[r²SCAN] SnAgSc in P-62m: magnetic moment per atom = 0.0 μB/atom
[PBE] Co3FeScB4 in Pmn21: magnetic moment per atom = 0.0 μB/atom
[r2SCAN+U] indium(I) fluoride in P4/nmm: magnetic moment per atom = 0.0 μB/atom
[r²SCAN] CdInI3 in Cmcm: magnetic moment per atom = 0.0 μB/atom
[r²SCAN] double perovskite ReFeMn2O6: magnetic moment per atom = 0.3 μB/atom [experiment: saturation moment per atom = 0.5 μB (magnetisation)]
[LDA] TlPt4Rb in Cm: magnetic moment per atom = 0.0 μB/atom
[r²SCAN] WV2O8 in C2: magnetic moment per atom = 0.0 μB/atom
[r2SCAN+rVV10] kieserite (MgSO4·H2O): magnetic moment per atom = 0.0 μB/atom
[r²SCAN] Pt2IrHf6 in I4/mmm: magnetic moment per atom = 0.0 μB/atom
[PBE] MgTaNbO6 in P3: magnetic moment per atom = 0.0 μB/atom
[rev-vdW-DF2] Hf2Tl3Br9 in P63/m: magnetic moment per atom = 0.0 μB/atom
[PBE] Bi2Au3Cs3 in R-3m: magnetic moment per atom = 0.0 μB/atom
[r2SCAN+U] FeRh2O6 in P42/mnm: magnetic moment per atom = 0.0 μB/atom
[r2SCAN+rVV10] Cu2S in P21/c: magnetic moment per atom = 0.0 μB/atom
[HSE06] BaCuP in P63/mmc: magnetic moment per atom = 0.0 μB/atom
[r2SCAN+rVV10] hydrogen in P63/mmc: magnetic moment per atom = 0.0 μB/atom
[r2SCAN+rVV10] ZnMg2S2Br2 in P3m1: magnetic moment per atom = 0.0 μB/atom
[r²SCAN] CoMn3CsP3 in Pmm2 (remark: the magnetic order is undecided): magnetic moment per atom = 0.0 μB/atom
[r2SCAN+rVV10] SrI2-type calcium dichloride: magnetic moment per atom = 0.0 μB/atom
[r2SCAN+rVV10] Ni2MnN in Pbcm: magnetic moment per atom = 0.3 μB/atom
[PBE] CrB-type ScSi in Cmcm: magnetic moment per atom = 0.0 μB/atom
[PBE] Cs2LiInBi2 in Ibam: magnetic moment per atom = 0.0 μB/atom
[PBE] CsLiWO4 in F-43m: magnetic moment per atom = 0.0 μB/atom
[PBE] PtGeS in P213: magnetic moment per atom = 0.0 μB/atom